r2SCAN+rVV10 run on cubic In1 Mg1 Pd1 [F-43m] finished: V/N = 20.8 A^3/atom
HSE06 run on hexagonal In1 N2 Y3 [P6₃/mmc] finished: V/N = 18.9 A^3/atom
r2SCAN run on monoclinic Ge1 Pt7 Rh16 [Cm] finished: V/N = 14.2 A^3/atom
r2SCAN run on orthorhombic O7 Sc3 W1 [C222₁] finished: V/N = 11.4 A^3/atom
HSE06 run on Cd3TeS2 [Fdd2] finished: V/N = 28.4 A^3/atom
r2SCAN run on tetragonal Cr1 Pt4 Rh4 [I4/mmm] finished: V/N = 14.3 A^3/atom
r2SCAN+rVV10 run on rhombohedral Ba2 F5 [R-3m] finished: V/N = 17.7 A^3/atom
HSE06+D3 run on monoclinic F2 Hg1 O2 Pb2 [C2/m] finished: V/N = 18.5 A^3/atom
r2SCAN+U run on double perovskite Sr₂CoTeO₆ finished: V/N = 12.6 A^3/atom
r2SCAN run on monoclinic Ge1 Sn1 Te2 [Pm] finished: V/N = 31.1 A^3/atom
r2SCAN run on ZrGeTe [P4/nmm] finished: V/N = 23.9 A^3/atom; vs experiment: volume 21.42 Å³/atom (diffraction)
r2SCAN+rVV10 run on cubic Ir1 Ti1 [Pm-3m] finished: V/N = 14.8 A^3/atom; vs experiment: Ir1 Ti1 (P4/mmm): volume 15.21 Å³/atom (diffraction)
r2SCAN run on hexagonal As3 Hf5 Ni1 [P6₃/mcm] finished: V/N = 17.5 A^3/atom
r2SCANh run on GaSi3C3N [Pm] finished: V/N = 10.4 A^3/atom
r2SCANh run on tetragonal Ge16 O47 S1 Sr16 [I4/mmm] finished: V/N = 11.1 A^3/atom
r2SCAN+rVV10 run on Mg2NiZn3 [R-3m] finished: V/N = 14.8 A^3/atom